First-principles data

r²SCAN gives Au3FeSc4 [P4/mmm] a site-projected magnetic moment of Fe of 2.41 Bohr magnetons.
r²SCAN gives Mn6CrP4 [P-6m2] an interband ε_2 averaged over 800–2500 nm of 32.
r²SCAN+rVV10 gives Pt2IrO6 [C2/m] a highest spin moment in any atom-centred sphere of 0.38 Bohr magnetons.
r²SCAN with spin–orbit coupling predicts that MoKFr2Cl6 [Fm-3m] has a m_L(Mo) with spins along the c direction of -0.055 Bohr magnetons and a μ_orb of Mo (spins ∥ a) of -0.055 Bohr magnetons.
r²SCAN gives Ir3RuCr4 [I4/mmm] a ρ × λ (worst axis) of 8.36 ×10⁻¹⁶ Ω m².
GW (G₀W₀@r²SCAN) gives Y2ZnSe4 [Fd-3m] a calculated minimum vertical gap between the valence and conduction bands of 1.60 eV, a renormalisation factor Z at the valence-band maximum of 0.77, a QP renormalization factor Z_CBM of 0.79, a calculated electronic band gap E_g with SOC included of 1.46 eV and a calculated E_g^dir (with SOC) of 1.46 eV.
r²SCAN gives Ca2Rb3Cl2F5 [I4/mmm] a formation energy relative to the convex hull of 34 meV/atom, a cohesive energy per atom of 4.44 eV atom⁻¹ and a mass per unit volume of 3.23 g/cc.
r²SCAN gives TaZrMg [Cmme] a PDOS(E_F) of zirconium 4d orbitals per eV per atom of Zr of 1.20 and a PDOS(E_F) of tantalum 5d orbitals per eV per atom of Ta of 1.00.
r²SCAN gives Al2Au2AgMgY3 [Amm2] a ρ × λ (worst axis) of 39.3 ×10⁻¹⁶ Ω m².
r²SCAN gives MnRbAtO6 [P312] an absolute value of the nuclear quadrupole coupling constant of manganese of 7.51 MHz, a highest NQR transition frequency for Mn of 2.25 MHz, a V_zz at the At nucleus of 8.57 ×10²¹ V/m², an electric field gradient asymmetry η at the astatine nucleus of 0.08, a V_zz at the O nucleus of 12.4 ×10²¹ V/m² and an electric field gradient asymmetry η at the oxygen nucleus of 0.70.
HSE predicts that TaSrBa2O6 [C2/m] has a calculated band gap of 0.30 eV.
r²SCAN gives Ga3Ni4Sc2 [Cmce] an absorption cross section per unit volume of a small sphere in water from 400 to 700 nm of 19 μm²/μm³ and an absorption cross section per unit volume of a small sphere in water from 700 to 1350 nm of 5.3 μm²/μm³.
r²SCAN shifted to the HSE06 gap gives CuYOSe [P4/nmm] a calculated absorption threshold measured from the band-gap energy of 0.05 eV, a direct absorption onset at α = 10 μm⁻¹ of 3.43 eV, an optical absorption coefficient for vertical transitions at a wavelength of 589 nm of 0.00 per μm and a photovoltaic efficiency limit of a 0.5 μm film from direct optical transitions of 12.2 %.
r²SCAN+rVV10 predicts that C5H8IN3 [P21/c] has a ⟨V_Bader⟩(C) of 9.0 Å3, a ⟨V_Bader⟩(H) of 5.3 Å3, a ⟨V_Bader⟩(N) of 14.9 Å3 and a ⟨V_Bader⟩(I) of 54.3 Å3.
r²SCAN+U+rVV10 predicts that Rb2CuCoBr6 [P-1] has an electron effective mass along a direction 5° from [100] of 1.1 mₑ, an electron effective mass at 5° from the b axis of 1.4 mₑ and an electron effective mass perpendicular to the ab plane of 13 mₑ.
r²SCAN predicts that Cr3Ti2Si4 [P21/c] has a ⟨V_Bader⟩(Ti) of 10.2 Å3, a ⟨V_Bader⟩(Cr) of 11.0 Å3 and a ⟨V_Bader⟩(Si) of 16.4 Å3.
r²SCAN predicts that RbSrRhF6 [Imma] has a formation enthalpy of -2.90 eV atom⁻¹.
HSE predicts that Ni3(SeO3)3·H2O [P-1] has a maximum magnitude of the atomic-sphere moment μ(Ni) of 1.73 Bohr magnetons. Experimentally, it has an ordered moment of 2.3 μB (triclinic selenite hydrate, for Ni, 2 K, neutron powder diffraction).
r²SCAN gives CsAgHBr3 [C2/m] an E_g (r2SCAN, no SOC) of 2.88 eV.
r²SCAN predicts that In3Pt2Sc3 [P-62m] has a bulk elastic modulus of 102 GPa.
r²SCAN predicts that YbZr2F11 [Ibam] has a calculated band gap of 1.25 eV.
HSE predicts that BiAgF5 [C2/c] has a calculated band gap of 1.40 eV.
r²SCAN+U predicts that PdFe2MgO6 [R3] has a net magnetization of 0.00 μB per atom.
r²SCAN predicts that Mn3Al5 [I4/mmm] has a density of states at the Fermi level of 0.29 per eV per atom.